| Crystal | Symmetry | Case | observed | Functional | Result |
|---|---|---|---|---|---|
| bismuth oxysulfide (Bi2O2S) | I4/mmm, #139 | - | - | DFT (PBE) | ρ 8.768 g/cm^3; average distance from each atom to its closest neighbor 2.514 Å; a 3.876 Å; c lattice constant 12.15 Å; average distance from the S site to its 20 nearest neighbors 3.516 Å |
| MoNb2N3 | P-3m1, #164 | - | - | r2SCAN meta-GGA | ρ 8.503 g/cm^3; average distance from each atom to its closest neighbor 2.184 Å; a 3.113 Å; c lattice constant 7.537 Å; average distance from the Mo site to its 6 nearest neighbors 2.198 Å |
| ZrSSe | C2, #5 | - | - | r2SCAN meta-GGA | ρ 4.439 g/cm^3; average distance from each atom to its closest neighbor 2.612 Å; a 12.96 Å; b-axis lattice constant 7.525 Å; c lattice constant 7.531 Å; ∠(a, c) of the conventional cell 124.5 ° |
| zinc blende ZnS | F-43m, #216 | [001] axis strained uniaxially by -1.6% | unstrained ZnS (zinc blende, F-43m): density = 4.1 g/cm³ (average for mineral) | DFT (PBE) | ρ 4.026 g/cm^3; average distance from each atom to its closest neighbor 2.355 Å; distance from sulfur to the closest atom in its first coordination shell 2.355 Å; longest center-to-vertex distance in the S coordination polyhedron 2.355 Å; mean transverse normal strain 0.590 % |
| γ-germanium nitride | Fd-3m, #227 | under biaxial strain of -0.75% in the (001) plane | unstrained Ge3N4 (γ, spinel, Fd-3m): density = 6.57 g/cm³ | DFT (PBEsol) | ρ 6.581 g/cm^3; average distance from each atom to its closest neighbor 1.917 Å; distance from nitrogen to the closest atom in its first coordination shell 1.891 Å; longest center-to-vertex distance in the N coordination polyhedron 2.000 Å; εzz (z normal to the (001) plane) 0.648 % |
| SRO (SrRuO3) | Cmcm, #63 | - | SrRuO3 (orthorhombic perovskite, Pnma): density = 6518 kg/m³ | DFT (PBEsol) | ρ 6.646 g/cm^3; average distance from each atom to its closest neighbor 2.087 Å; a 3.207 Å; b-axis lattice constant 9.984 Å; c lattice constant 7.389 Å; minimum distance from Ru to any other atom 1.934 Å |
| PbGeSSe | R3m, #160 | - | - | DFT (PBEsol) | ρ 6.896 g/cm^3; average distance from each atom to its closest neighbor 2.776 Å; a 4.024 Å; c lattice constant 20.14 Å; average distance from the Ge site to its 6 nearest neighbors 2.765 Å |
| ScYO3 | P63/mmc, #194 | - | ScYO3 (perovskite, Pnma): density = 4.931 g/cm³ (from unit-cell volume) | DFT (PBE) | ρ 4.221 g/cm^3; average distance from each atom to its closest neighbor 2.193 Å; a 3.601 Å; c lattice constant 12.74 Å; average distance from the Y site to its 5 nearest neighbors 2.155 Å |
| Pb2ZrSnO6 | P4/mmm, #123 | - | - | DFT (PBEsol) | ρ 8.672 g/cm^3; average distance from each atom to its closest neighbor 2.207 Å; a 4.115 Å; c lattice constant 8.145 Å; average distance from the Pb site to its 12 nearest neighbors 2.900 Å |
| Cd2LiGe | F-43m, #216 | - | - | r2SCAN meta-GGA | ρ 6.482 g/cm^3 |
| MgGeSi2P4 | I-4, #82 | - | - | DFT (PBEsol) | ρ 2.870 g/cm^3; average distance from each atom to its closest neighbor 2.319 Å; a 5.888 Å; c lattice constant 9.246 Å; average distance from the P site to its 2 nearest neighbors 2.254 Å |
| In4Se3S | P-3m1, #164 | P-3m1 atomic arrangement with 0% mixed pairs | - | r2SCAN+D3(BJ) | ρ 5.242 g/cm^3; average distance from each atom to its closest neighbor 2.614 Å; a 3.985 Å; c lattice constant 33.55 Å |
| LiMoN2 | R-3m, #166 | - | - | r2SCAN meta-GGA | ρ 5.646 g/cm^3; average distance from each atom to its closest neighbor 2.100 Å; a 2.952 Å; c lattice constant 15.31 Å; average distance from the N site to its 6 nearest neighbors 2.130 Å |
| Ba2SnTaO6 | P4/mmm, #123 | - | - | DFT (PBE) | ρ 7.435 g/cm^3; average distance from each atom to its closest neighbor 2.230 Å; a 4.189 Å; c lattice constant 8.531 Å; average distance from the Sn site to its 6 nearest neighbors 2.163 Å |
| LaScSi2O7 | C2, #5 | - | - | DFT (PBE) | ρ 4.062 g/cm^3; average distance from each atom to its closest neighbor 1.749 Å; a 6.972 Å; b-axis lattice constant 8.894 Å; c lattice constant 4.721 Å; ∠(a, c) of the conventional cell 100.5 ° |
| Ga3AlN2As2 | P3m1, #156 | - | - | DFT (PBEsol) | ρ 5.258 g/cm^3; average distance from each atom to its closest neighbor 2.087 Å; a 3.544 Å; c lattice constant 12.02 Å; average distance from the N site to its 4 nearest neighbors 2.062 Å |
| BiLaO3 | R3c, #161 | - | - | DFT (PBEsol) | ρ 7.902 g/cm^3; average distance from each atom to its closest neighbor 2.287 Å; a 6.235 Å; c lattice constant 14.83 Å; average distance from the La site to its 6 nearest neighbors 2.427 Å |
| Ga2InAlP4 | P3m1, #156 | P3m1 atomic arrangement with 30% mixed pairs | - | DFT (PBEsol) | ρ 3.921 g/cm^3; average distance from each atom to its closest neighbor 2.381 Å; a 3.914 Å; c lattice constant 25.86 Å |
| Os2Al3C | Pmn21, #31 | under 8 GPa pressure | - | DFT (PBE) | ρ 9.462 g/cm^3; average distance from each atom to its closest neighbor 2.225 Å; average distance from the Al site to its 3 nearest neighbors 2.345 Å |
| ScZn2S3F | P-6m2 | - | - | DFT (PBEsol) | ρ 4.553 g/cm^3; average distance from each atom to its closest neighbor 2.386 Å; a 3.607 Å; c lattice constant 9.417 Å; mean first-shell distance at the S site 2.660 Å |
| indium(I) sulfide (In2S) | Pn-3m, #224 | - | In2S (phase not stated): density = 5.87 g/cm³ | r2SCAN meta-GGA | ρ 3.234 g/cm^3; average distance from each atom to its closest neighbor 2.794 Å; a 6.453 Å; average distance from the In site to its 2 nearest neighbors 2.794 Å |
| PtAgCu4 | Cm, #8 | - | - | DFT (PBE) | ρ 11.30 g/cm^3; average distance from each atom to its closest neighbor 2.579 Å; a 8.543 Å; b-axis lattice constant 3.824 Å; c lattice constant 5.327 Å; ∠(a, c) of the conventional cell 109.8 ° |
| Ga2NP | P3m1, #156 | - | - | DFT (PBEsol) | ρ 4.934 g/cm^3; average distance from each atom to its closest neighbor 2.064 Å; a 3.503 Å; c lattice constant 5.840 Å; mean first-shell distance at the Ga site 2.059 Å |
| InB3N2As2 | P3m1, #156 | - | - | r2SCAN+rVV10 | ρ 5.317 g/cm^3; average distance from each atom to its closest neighbor 1.973 Å; a 3.192 Å; c lattice constant 11.51 Å; average distance from the In site to its 3 nearest neighbors 2.070 Å |
| CoNiSi | Amm2, #38 | - | - | DFT (PBEsol) | ρ 7.404 g/cm^3; average distance from each atom to its closest neighbor 2.261 Å; a 3.267 Å; b-axis lattice constant 10.13 Å; c lattice constant 5.926 Å; mean first-shell distance at the Co site 2.460 Å |
| tetragonal barium titanate | - | - | density = 5.9988 g/cm³ (tetragonal, single crystal, 298 K), a = 3.992, c = 4.038 Å (tetragonal perovskite, 300 K, high-resolution XRD) | r2SCAN meta-GGA | ρ 5.967 g/cm^3; average distance from each atom to its closest neighbor 2.085 Å; a 3.972 Å; c lattice constant 4.113 Å |
| PtSb | F-43m, #216 | - | - | r2SCAN meta-GGA | ρ 9.988 g/cm^3; average distance from each atom to its closest neighbor 2.577 Å; a 5.951 Å; minimum distance from Pt to any other atom 2.577 Å |
| AlGaN2 | P3m1 | - | - | rev-vdW-DF2 | ρ 4.908 g/cm^3; average distance from each atom to its closest neighbor 1.912 Å; a 3.090 Å; c lattice constant 15.31 Å; mean first-shell distance at the Ga site 1.940 Å |
| Suzuki-type Li6MgBr8 | - | - | a = 10.98 Å (single crystal, single-crystal X-ray diffraction) | DFT (PBEsol) | ρ 3.676 g/cm^3; average distance from each atom to its closest neighbor 2.685 Å; a 10.84 Å; mean first-shell distance at the Br site 2.703 Å |
| 1T-cobalt ditelluride | - | - | a = 3.791, c = 5.417 Å (powder X-ray diffraction); CoTe2 (marcasite, Pnnm): density = 8 g/cm³ (from X-ray cell) | rev-vdW-DF2 | ρ 7.768 g/cm^3; average distance from each atom to its closest neighbor 2.546 Å; a 3.761 Å; c lattice constant 5.483 Å; minimum distance from Co to any other atom 2.546 Å |
| MnAgGe | I4/mmm, #139 | - | - | DFT (PBEsol) | ρ 8.305 g/cm^3; average distance from each atom to its closest neighbor 2.490 Å; a 3.726 Å; c lattice constant 13.56 Å; average distance from the Mn site to its 5 nearest neighbors 2.602 Å |
| HfZrNb2O8 | Amm2, #38 | - | - | r2SCAN meta-GGA | ρ 7.453 g/cm^3; average distance from each atom to its closest neighbor 2.045 Å; a 3.565 Å; b-axis lattice constant 7.129 Å; c lattice constant 10.23 Å; average distance from the Nb site to its 4 nearest neighbors 2.036 Å |